According to PBEsol, LiF (ε_[001] = -1%, uniaxial) has a strain-induced change in total energy of 0.282 meV atom⁻¹ and a σ (uniaxial, tension positive) of -1.122 GPa.

According to PBE, trigonal AuAlSeTe (No. 156) (at a pressure of 2 GPa) has a computed VBM–CBM gap of 0.00 eV.

According to WC, L10 FePt ((001) biaxial strain, ε∥ = +1.6%, ε⊥ = 0) has a density of electronic states g(E) within roughly 0.2 eV on either side of the Fermi level of 0.683 states/eV per atom, a Fermi velocity averaged over the Fermi surface of 4.803 10⁵ m/s, a spin polarisation near the Fermi level of -41.32 %, a largest local spin magnetic moment μ_spin of 2.888 μB, a strain-induced change in total energy of 10.32 meV atom⁻¹ and an average of the two in-plane principal stresses (tension taken as positive) of 7.371 GPa. Experiment gives FePt (P4/mmm) an ordered moment of 2.8 μB (for Fe, by neutron diffraction, on a bulk sample).

According to PBE, trigonal AlBN2 (No. 156) (applied [1-100]–[11-20] shear of +0.75%) (remark: without LO-TO splitting) has an ω_max(Γ) of 1003 cm-1.

At the RPBE level, trigonal Nb2CoCuSn2 (No. 156) shows a density of electronic states g(E) within roughly 0.2 eV on either side of the Fermi level of 0.799 states/eV per atom.

According to PBE+D3(BJ), trigonal Mo3VS4Se4 (No. 156) has a cell volume per atom of 18.3 Å3/atom.

According to PBEsol, orthorhombic Fe3Co3Pb2C2 (No. 47) ((100) biaxial strain, ε∥ = +1.5%, ε⊥ = 0) has a density of electronic states g(E) within roughly 0.2 eV on either side of the Fermi level of 0.937 states/eV per atom, a spin polarisation near the Fermi level of -20.68 %, a largest local spin magnetic moment μ_spin of 1.696 μB, a strain-induced change in total energy of 5.026 meV atom⁻¹ and an average of the two in-plane principal stresses (tension taken as positive) of 5.598 GPa.

At the PBE level, rhombohedral Mo6Cr7 (No. 166) (remark: without LO-TO splitting) shows an ω_max(Γ) of 386 cm-1.

At the PBE+D3(BJ) level, Sb4SeTe5 (P1) (-0.5% biaxial strain in the (010) plane) (remark: doubtful: it relaxed to a cell whose proportions differ from the given one's by over 8%) shows a strain-induced change in total energy of 0.261 meV atom⁻¹ and an average of the two in-plane principal stresses (tension taken as positive) of -0.283 GPa.

According to PBE+D3(BJ), trigonal ordered Mo0.5W0.5S2 (No. 164) has a computed VBM–CBM gap of 0.79 eV. Measurements on Mo0.5W0.5S2 (alloy, P63/mmc) find a band gap of 1.4 eV (photoluminescence at ambient conditions).

According to LDA, monoclinic ordered Sn0.5Ge0.5O (No. 8) has a cell volume per atom of 15.5 Å3/atom.

At the MACE-MPA-0+D3(BJ) (machine-learned potential) level, trigonal ordered SnS0.5Se1.5 (No. 164) (ε_[1-100] = +1%, uniaxial) shows a cell volume per atom of 25.0 Å3/atom.